Calculated properties

Formula & Symmetry & Case & Theory & Remark & Result & measured \\
\hline
Rb2VF2Cl4 & C2/m & - & LDA+U & doubtful & directional harmonic mean hole mass ⟨1/m_h*⟩⁻¹ 3.986 m0 & - \\
Al2CS & I-42d & (110) surface, 5.3 Å film & r²SCAN & - & electron affinity 4.00 eV & - \\
Zr₂NiAu₃Al₂ & P3m1 & neutral carbon in an interstitial position, 32-atom host supercell & r²SCAN & - & max. displacement of host atoms 0.220 Å & - \\
Pd4Ni & I4/mmm & (001) surface, 9.3 Å film & r²SCAN & doubtful: two programs disagree under PBEsol & electronic density of states near the Fermi level (within about 0.2 eV) 1.032 states/eV per atom; largest atomic spin magnetic moment 1.058 μ_B & - \\
InBiSe₂ & R3m & (11-20)-oriented surface, d_slab = 4.2 Å & HSE & - & calculated E_g (direct) 2.328 eV & - \\
KBa3Nb4O12 & P4/mmm & neutral Ba vacancy (site 3 of 3), 40-atom cell, from the pure elements & r²SCAN+SOC & doubtful & defect formation energy 3.65 eV & - \\
Sr₂PdCu₄Sb₃ & C222 & - & r²SCAN & - & a 6.238 Å; unit cell dimension b 6.261 Å; unit-cell parameter c 10.76 Å & - \\
MnAl & Pm-3m & Nb substituting for Al, 1 in 16 & r²SCAN & doubtful & total magnetic moment per cell 50.88 μ_B & - \\
Na₂ScCrO₄ & P2/m & neutral oxygen vacancy defect (3-fold site), 32-atom supercell, referenced to the pure elements & HSE & - & defect formation energy 5.87 eV & - \\
Hf2RuAu6 & C2/m & - & r²SCAN & - & atomic volume 17.5 Å^3/atom & - \\
AlB2-type ScB₂ & - & gallium substitutional on scandium, dopant: Ga, 12.5% & GGA-PBEsol & - & electronic density of states near the Fermi level (within about 0.4 eV) 0.288 states/eV per atom & - \\
Sr₂AlNbO₆ & Fm-3m & cobalt substitutional on aluminum, sublattice concentration 1/4 & r²SCAN & - & a 7.780 Å; average distance from the dopant site to its 6 nearest neighbors 1.914 Å; relative variation of the volume per atom -0.267 % & - \\
Mg₂SeTe & I-42d & - & GGA-PBEsol & - & calculated VBM–CBM gap 2.25 eV & - \\
ZnBi2O4 & C2/m & (010) surface, 8.5 Å film & PBEsol+D3(BJ) & - & calculated VBM–CBM gap 2.00 eV & - \\
Hf₂WSi₂ & P4/mbm & - & GGA-PBEsol & - & electronic density of states near the Fermi level (within about 0.2 eV) 0.288 states/eV per atom; G_H 127.9 GPa; Hill Young's modulus E_H 314.0 GPa; single-crystal elastic constant C11 369.9 GPa; single-crystal elastic constant C12 125.3 GPa; single-crystal elastic constant C13 120.2 GPa & - \\
La₂Pt₂In & P4/mbm & - & WC+SOC & - & electronic density of states near the Fermi level (within about 0.4 eV) 0.647 states/eV per atom & - \\
MgPb₃S₄ & R-3m & (11-20)-oriented surface, d_slab = 6.1 Å & HSE & - & average nearest-neighbor distance 2.599 Å; film thickness t from the outermost nuclear positions 4.148 Å; minimum nearest-neighbour distance 2.358 Å & - \\
Nb3V2C2N3 & P3m1 & Mo substituting for Nb (site 1 of 3), 1 in 12 & optB88-vdW & - & electronic density of states near the Fermi level (within about 0.4 eV) 0.490 states/eV per atom & - \\
ErAu₂In & Fm-3m & - & GGA-PBEsol & - & electronic density of states near the Fermi level (within about 0.2 eV) 2.188 states/eV per atom; average band velocity magnitude at E_F 2.049 10⁵ m/s; spin polarization around the Fermi energy -78.87 %; largest atomic spin magnetic moment 2.539 μ_B & - \\
Zr₂Ti₂CrN₅ & R3m & neutral zirconium vacancy defect (site 1 of 2), 40-atom host supercell & PBEsol+DMFT & - & largest local d moment surviving at long times in the paramagnet 2.370 μ_B; largest instantaneous d-shell moment m_inst 2.732 μ_B & - \\
BaAgBiTe₃ & P2₁/m & (010)-oriented surface, d_slab = 6.8 Å & HSE & - & average nearest-neighbor distance 2.921 Å; film thickness t from the outermost nuclear positions 5.395 Å; minimum nearest-neighbour distance 2.716 Å & - \\
D022 VPt₃ & - & (100)-oriented surface, d_slab = 3.8 Å & MACE-MPA-0 (machine-learned potential) & - & surface energy per unit area 1.98 J/m² & - \\
MnFe₇ & Cmmm & - & MEAM (force field) & - & atomic volume 11.8 Å^3/atom & - \\
BiSb3Se6 & P21/m & Cl substituting for Se (site 4 of 6), 1 in 24 & HSE & - & calculated width of the largest electronic gap close to E_F 0.808 eV; calculated HOMO-LUMO energy gap ΔE_HL 0.000 eV & - \\
Zr₃TiTe₈ & R-3m & atomically thin sheet, 3 layers thick & TM & doubtful & electronic density of states near the Fermi level (within about 0.2 eV) 0.259 states/eV per atom & - \\
LiHSe & Cc & arsenic substitutional on selenium, sublattice concentration 1/24 & PBEsol+D3 & - & total magnetic moment per cell 1 μ_B; largest atomic spin magnetic moment 0.646 μ_B & - \\
CrAl12 & Im-3 & - & GGA-PBEsol & - & lowest zone-center optical phonon frequency (negative if imaginary) 154.3 1/cm & - \\
orthorhombic Cu₂MnGeS₄ & - & neutral germanium-on-manganese antisite, 32-atom host supercell & vdW-DF & - & total magnetic moment per cell 15 μ_B; largest atomic spin magnetic moment 4.282 μ_B & - \\
In₅P₃As₂ & C2 & (100)-oriented surface, d_slab = 4.7 Å & EV93 & - & calculated VBM–CBM gap 0.00 eV & In5P3As2 (alloy, F-43m): band gap 0.93 eV (film, 4 K, photoluminescence) \\
Sc₄PdGa₃ & P4/mmm & - & PET-OMat-S (machine-learned potential) & - & formation energy -0.67 eV per atom & - \\
Mg2SnZnO4 & Pm & neutral O vacancy (next to 1 Mg, 2 Sn and 1 Zn), 32-atom cell, from the pure elements & MACE-MPA-0 (machine-learned potential) & - & defect formation energy 3.39 eV & - \\
Mg₃CdZn₄O₈ & P3m1 & neutral magnesium vacancy defect (site 1 of 3), 48-atom supercell, referenced to the pure elements & r²SCAN+rVV10 & - & defect formation energy 8.77 eV & - \\